Simulation summary

## copper chromium aluminum oxide Cu2CrAlO4 (C2/m)
PBEsol results
magnetization M: 0.00 μ_B/atom

## mercury zinc telluride Hg3ZnTe4 (Amm2)
r²SCAN results
density: 7.258 g cm⁻³
mean nearest-neighbour distance: 2.752 Å
a-axis length: 4.558 Å
lattice constant b: 9.137 Å
lattice parameter c: 12.94 Å
average distance between Hg and its 4 nearest neighbours: 2.833 Å

## Rb5KO2Te (P4/mmm)
PBEsol results
second-order elastic constant C33: 26.27 GPa
second-order elastic constant C44: 4.02 GPa
Voigt-Reuss-Hill Poisson ratio ν_VRH: 0.344
v_L (polycrystal): 2.867 km s⁻¹
polycrystalline transverse sound velocity: 1.399 km s⁻¹
θ_D from elastic constants: 140.2 K

## ZrHfS3Te (P3m1), -0.5% biaxial strain in the (0001) plane
r2SCAN+rVV10 results
remark: without LO-TO splitting
highest phonon wavenumber at q = 0 (without LO–TO splitting): 327 cm-1

## Nb4VC2N3 (P-6m2)
mBEEF results
heat of formation: -0.79 eV atom⁻¹

## copper zinc bromide Cu2ZnBr4 (P-42m)
r²SCAN results
theoretical E_gap: 1.53 eV

## Sr2Ca2Zn2P2BiSb (Cm)
AM05 results
remark: doubtful: it includes the strain energy of another functional's geometry
heat of formation: -0.84 eV atom⁻¹

## zincblende ZnS, -3% isotropic strain within the (111) plane
HSE06 results
theoretical lowest direct bandgap: 3.411 eV
expt.: unstrained ZnS (sphalerite, F-43m): band gap = 3.6 eV (at Γ)

## Ir2ZnGa (P4/mmm)
HSE06 results
second-order elastic constant C33: 360.8 GPa
second-order elastic constant C44: 122.4 GPa
Voigt-Reuss-Hill Poisson ratio ν_VRH: 0.296
v_L (polycrystal): 4.963 km s⁻¹
polycrystalline transverse sound velocity: 2.671 km s⁻¹
θ_D from elastic constants: 371.7 K

## Cr3Si-type Ti3Pt
r²SCAN results
a-axis length: 5.022 Å
density: 8.878 g cm⁻³
mean nearest-neighbour distance: 2.585 Å
expt.: a = 5.033 Å (A15)

## indium gallium zinc oxide InGaZnO4 (R3m)
evGW0@PBEsol results
theoretical lowest direct bandgap: 3.256 eV
expt.: InGaZnO4 (R-3m): band gap = 3.27 eV (powder, optical gap)

## BaCdBO3F (P-6), with the lattice vectors of BaZnBO3F
HSE06+BSE results
binding energy of the lowest Q = 0 exciton: 0.709 eV
E_opt (first bright exciton): 4.929 eV
refractive index n at 589 nm with electron-hole interaction: 1.847

## intermetallic ScIr2Ga (Fm-3m), +2% isotropic strain within the (110) plane
LDA results
N(E) within ~0.2 eV of E_F: 0.142 states/eV per atom
strain energy per atom: 14.20 meV/atom
⟨σ_∥⟩ (tension positive): 7.341 GPa

## intermetallic TaV5W2 (I4/mmm)
PET-MAD-S 1.6 (machine-learned potential) results
remark: without LO-TO splitting
highest phonon wavenumber at q = 0 (without LO–TO splitting): 300 cm-1

## intermetallic YCuAg (C2/m)
vdW-DF2 results
N(E) within ~0.2 eV of E_F: 0.521 states/eV per atom

## BeZnPbTe3 (Cc), on the lattice of BeZnCdTe3
PBEsol results
theoretical E_gap: 0.39 eV